Calculated properties

| formula | symmetry | system | functional | result | measured |
|---|---|---|---|---|---|
| antiperovskite Ca3NBi | Pm-3m | - | DFT-LDA | lowest zone-center optical phonon frequency (negative if imaginary) 95.82 cm-1 | - |
| HfGeO4 | P-421m | - | MACE-MPA-0+D3(BJ) (machine-learned potential) | lowest zone-center optical phonon frequency (negative if imaginary) 103.1 cm-1 | - |
| TaPb2TiO6 | Fm-3m | - | SevenNet-0 (machine-learned potential) | lowest zone-center optical phonon frequency (negative if imaginary) -58.85 cm-1 | - |
| WMoN2 | Pmm2 | +1.5% uniaxial strain along [010], other dimensions held | r2SCAN meta-GGA | lowest zone-center optical phonon frequency (negative if imaginary) 86.72 cm-1 | - |
| Mn6IrPd | P-6m2 | - | MACE-MPA-0 (machine-learned potential) | lowest zone-center optical phonon frequency (negative if imaginary) 87.51 cm-1 | - |
| BiTeI | - | two-dimensional crystal, +1% biaxial strain in its plane | BLYP | lowest zone-center optical phonon frequency (negative if imaginary) 54.64 cm-1 | - |
| wurtzite BeSe | P63mc | - | revPBE+D3(BJ) | lowest zone-center optical phonon frequency (negative if imaginary) 95.16 cm-1; average high-frequency dielectric constant 6.051; direction-averaged n(0) 2.460; n_e − n_o 0.031 | BeSe (F-43m): electronic permittivity 6.1 |
| Ca2SSe | P-6m2 | - | DFT (PBE) | lowest zone-center optical phonon frequency (negative if imaginary) 100.9 cm-1 | - |
| WHfO5 | Pmma | at 10 GPa | r2SCAN meta-GGA | lowest zone-center optical phonon frequency (negative if imaginary) -203.4 cm-1 | - |
| ordered SrHf0.5Zr0.5O3 | P4/mmm | - | DFT (PBEsol) | lowest zone-center optical phonon frequency (negative if imaginary) -62.94 cm-1; average high-frequency dielectric constant 4.535; direction-averaged n(0) 2.130; n_e − n_o -0.001 | - |
| Ca3SbN | Pm-3m | +2% uniaxial strain along [110] | DFT (PBEsol) | lowest zone-center optical phonon frequency (negative if imaginary) 96.74 cm-1 | - |
| ordered Mg0.5Zn0.5O | Pmma | +1% biaxial strain in the (100) plane | PBE+D3(BJ) | lowest zone-center optical phonon frequency (negative if imaginary) 74.39 cm-1; average high-frequency dielectric constant 3.769 | - |
| HfSnS2Se2 | P2/m | +3% biaxial strain in the (100) plane | PET-OMat-S+D3(BJ) (machine-learned potential) | lowest zone-center optical phonon frequency (negative if imaginary) 45.95 cm-1 | - |
| Mn3CdSe4 | P3m1 | - | MACE-MPA-0 (machine-learned potential) | lowest zone-center optical phonon frequency (negative if imaginary) 30.45 cm-1 | - |
| Cu5S4Te | Cm | - | PET-MAD-S 1.6 (machine-learned potential) | lowest zone-center optical phonon frequency (negative if imaginary) 35.35 cm-1 | - |
| TiRuIrAl | P4mm | +2% uniaxial strain along [110] | PET-OMat-S (machine-learned potential) | lowest zone-center optical phonon frequency (negative if imaginary) 130.2 cm-1 | - |
| AlCoMoTi | Pmmm | +3% biaxial strain in the (010) plane, other dimensions held | DFT (PBE) | lowest zone-center optical phonon frequency (negative if imaginary) 103.9 cm-1 | - |
| RuV2MnO6 | R3 | - | PET-OMat-S (machine-learned potential) | lowest zone-center optical phonon frequency (negative if imaginary) 155.3 cm-1 | - |
| AlB2-type TaB2 | P6/mmm | - | PET-OMat-S (machine-learned potential) | lowest zone-center optical phonon frequency (negative if imaginary) 394.4 cm-1 | - |
| AlGaInSb3 | Imm2 | +2% biaxial strain in the (100) plane | vdW-DF-cx | lowest zone-center optical phonon frequency (negative if imaginary) 39.38 cm-1 | - |
| monoclinic NaOH | P21/m | -1.5% uniaxial strain along [010] | PET-OMAD-S (machine-learned potential) | lowest zone-center optical phonon frequency (negative if imaginary) -328.6 cm-1 | - |
| Al4B4N4As3P | P-6m2 | +3% biaxial strain in the (0001) plane | PBE+D3(BJ) | lowest zone-center optical phonon frequency (negative if imaginary) 45.31 cm-1 | - |
| CdZnS2 | P3m1 | - | AM05 | lowest zone-center optical phonon frequency (negative if imaginary) 59.38 cm-1 | - |
| wurtzite ZnS | - | - | PW91 | lowest zone-center optical phonon frequency (negative if imaginary) 67.79 cm-1 | - |
| ordered In0.5Ga0.5P0.5Sb0.5 | Pmm2 | +2.4% biaxial strain in the (100) plane | SevenNet-l3i5+D3(BJ) (machine-learned potential) | lowest zone-center optical phonon frequency (negative if imaginary) 71.45 cm-1 | - |
| PtFe7 | Im-3m | - | MACE-MPA-0 (machine-learned potential) | lowest zone-center optical phonon frequency (negative if imaginary) 102.1 cm-1 | - |
| SnSiO4 | Cmmm | +2% biaxial strain in the (001) plane | PBE+D3 | lowest zone-center optical phonon frequency (negative if imaginary) 133.7 cm-1 | - |
| Hg3S2Se | C2 | - | PBE+D3(BJ) | lowest zone-center optical phonon frequency (negative if imaginary) 33.48 cm-1 | - |
| ordered TiSi0.5Ge0.5 | C2/m | - | DFT (PBEsol) | lowest zone-center optical phonon frequency (negative if imaginary) 44.68 cm-1 | - |
| HfAl2BaO6 | P4/mmm | - | PET-MAD-S 1.6 (machine-learned potential) | lowest zone-center optical phonon frequency (negative if imaginary) -230.4 cm-1 | - |
| BiSbSTe2 | - | two-dimensional crystal | DFT (PBE) | lowest zone-center optical phonon frequency (negative if imaginary) 38.81 cm-1 | - |
| GeSi3 | P3m1 | - | GFN1-xTB (tight binding) | lowest zone-center optical phonon frequency (negative if imaginary) 77.05 cm-1 | - |